Computed values

compound & symmetry & system & theory & result & experiment \\
\hline
IrCuO4 & Cmmm & - & r²SCAN & formation enthalpy -0.74 eV/atom & - \\
Sc$_6$C & P-31m & - & r2SCAN+SOC & atomic volume 22.3 A^3/atom & - \\
CdAl$_7$Ir$_2$Ca$_2$ & P2/m & - & GGA-PBEsol & θ$_D$ from elastic constants 345.5 K & - \\
Cd$_2$Hg$_2$S$_2$TeSe & P4/mmm & - & GGA-PBEsol & mean density of states in a window of roughly ±0.2 eV centred on E$_F$ 0.350 states/eV per atom & - \\
C$_6$H$_4$BBrO$_2$ & C2/c & biaxial ε$_∥$ = -1.5%, (001) plane & r2SCAN+D3(BJ) & calculated bandgap energy 3.87 eV & - \\
BiCu$_5$O$_5$ & C2/m & - & GGA-PBEsol & atomic volume 11.5 A^3/atom & - \\
C$_4$H$_6$N$_6$O$_3$ & C2/c & - & HSE06+D3 & atomic volume 9.7 A^3/atom & volume = 9.76 Å³/atom (100 K, diffraction) \\
CoPt$_2$Mo & Cmcm & - & GGA-PBEsol & magnetic moment 0.18 μB per atom & - \\
Al$_2$CuO$_4$ & P-42m & - & PBEsol+D3 & calculated bandgap energy 0.00 eV & - \\
merenskyite (PdTe$_2$) & - & biaxial ε$_∥$ = +1.5%, (10-10) plane & r²SCAN & mean density of states in a window of roughly ±0.2 eV centred on E$_F$ 0.460 states/eV per atom; average electron speed at the Fermi level 6.124 10⁵ m/s; ΔE vs. the undeformed cell 2.718 meV per atom; half-trace of the in-plane stress tensor (compression negative) 1.174 GPa & - \\
YB6 & Pm-3m & - & HISS & mean density of states in a window of roughly ±0.4 eV centred on E$_F$ 0.105 states/eV per atom & - \\
Zn$_5$Te$_2$SSe$_2$ & P1 & P1 ordering, 50% unlike pairs & GW (G0W0 from r2SCAN) & calculated bandgap energy 2.50 eV & - \\
CdHg3Te4 & Pmn21 & -2.25% biaxial strain in the (001) plane & HSE & calculated lowest direct band-gap energy E$_{dir}$ 0.318 eV & - \\
SbB$_2$NAs$_2$ & Imm2 & - & SevenNet-l3i5 (machine-learned potential) & atomic volume 15.1 A^3/atom & - \\
Ag6Pd & R-3 & - & r²SCAN & ρ$_{calc}$ 10.60 g/cm^3; mean nearest-neighbor separation 2.849 Å; lattice parameter a 7.612 Å; cell parameter along the c axis 7.060 Å; ⟨d$_{NN}$⟩ (Pd site, 12-fold coordination) 2.870 Å & - \\
Mo6Pt7 & R-3m & - & GGA-PBEsol & ρ$_{calc}$ 15.96 g/cm^3; mean nearest-neighbor separation 2.596 Å; lattice parameter a 5.105 Å; cell parameter along the c axis 26.84 Å; mean first-shell distance at the Mo site 2.973 Å & - \\